Simulation summary

With PET-OMAD-S+D3(BJ) (machine-learned potential), we obtain for ordered CdS0.6Te0.4 (#119) (uniaxial strain ∥ [001]: -1.5%) a V/N of 27 Å³/atom.
Calculations on KRbH2Cl4 (#97) with PBEsol+D3(BJ) yield a V/N of 23 Å³/atom.
With r2SCAN+D4, we obtain for HgCd2ZnS3Se (#6) a V/N of 24 Å³/atom.
With HSE06, we obtain for Ca2ScWS3O3 (P1) a V/N of 17 Å³/atom.
Experiment gives Nb2CaO6 (Pbcn) a volume of 12.41 Å³/atom (diffraction). With PBEsol, we obtain for Nb2CaO6 (#12) a V/N of 14 Å³/atom.
When unstrained InS (Pnnm) is measured, the volume is 23.29 Å³/atom (diffraction). With r2SCAN+D3(BJ), we obtain for InS (#58) (+1% equibiaxial strain in (001)) a V/N of 24 Å³/atom.
Calculations on Zn4HgS4Se (#44) with PBEsol yield a V/N of 21 Å³/atom.
Calculations on PdBa2 (#139) with r2SCAN yield a V/N of 40 Å³/atom.
With PET-OMat-S (machine-learned potential), we obtain for RuSrSi3 (#107) a V/N of 18 Å³/atom.
With HSE12, we obtain for SnZrBa2O6 (#225) a V/N of 14 Å³/atom.
With MS-PBEl, we obtain for SnSi3Ge4 (P3m1) a V/N of 23 Å³/atom.
Calculations on ordered chalcopyrite SnZnP2 with PBEsol yield a V/N of 22 Å³/atom.
With LDA, we obtain for GaInAsSb (#99) (+1.5% equibiaxial strain in (001)) a V/N of 25 Å³/atom.
Calculations on ordered Hg0.25Zn0.75S (#156) with Stillinger-Weber (force field) yield a V/N of 21 Å³/atom.
Calculations on As3PS6 (#6) with rVV10 yield a V/N of 22 Å³/atom.
With SevenNet-l3i5 (machine-learned potential), we obtain for NiCo3Rh2 (#12) (uniaxial strain ∥ [001]: -1%) a V/N of 12 Å³/atom.
With PET-MAD-S 1.6+D3(BJ) (machine-learned potential), we obtain for Ir3Rb2CsS6 (#8) (+2% equibiaxial strain in (001)) a V/N of 22 Å³/atom.
With PET-OMat-S (machine-learned potential), we obtain for MgYCu2Si2 (P-3m1) a V/N of 17 Å³/atom.
Calculations on Ba2SrPbSe4 (P2/m) (+0.75% biaxial strain in the (001) plane) with LDA yield a V/N of 32 Å³/atom.
Calculations on InB3Sb2As2 (#38) with HSE06 yield a V/N of 19 Å³/atom.
With r2SCAN, we obtain for ordered Mg0.5Zn0.5O (#160) (at a pressure of 6 GPa) a V/N of 11 Å³/atom.
Calculations on TiAuAl2 (P4/mmm) with PBEsol yield a V/N of 16 Å³/atom.
Calculations on Bi3Zn4Cs (#123) with LDA yield a V/N of 28 Å³/atom.
With HSE06, we obtain for SnGaAlMgAs4 (#82) (at a pressure of 3 GPa) a V/N of 24 Å³/atom.
With vdW-DF2, we obtain for PoTeSe4 (#10) a V/N of 33 Å³/atom.
As measured, Zr2Ga (I4/mcm) has a volume of 20.39 Å³/atom (diffraction). Calculations on Zr2Ga (I4/mcm) with PET-MAD-S 1.6 (machine-learned potential) yield a V/N of 21 Å³/atom.
With r2SCAN, we obtain for Sn4GaZnCo6 (#191) (remark: doubtful) a V/N of 16 Å³/atom.
Experiment gives Ga2O3 (C2/m) a volume of 10.44 Å³/atom (273 K, diffraction). Calculations on Ga2O3 (#160) with PBEsol yield a V/N of 10 Å³/atom.
With SevenNet-l3i5+D3(BJ) (machine-learned potential), we obtain for ordered Ba0.5Ca0.5F (#166) a V/N of 25 Å³/atom.
With MACE-MPA-0 (machine-learned potential), we obtain for MnCu2SbS4 (#121) a V/N of 21 Å³/atom.
With r2SCAN+SOC, we obtain for ordered Ge0.5Si2.5C (#160) a V/N of 15 Å³/atom.
With GFN1-xTB (tight binding), we obtain for AlGa3P3Sb (#38) a V/N of 23 Å³/atom.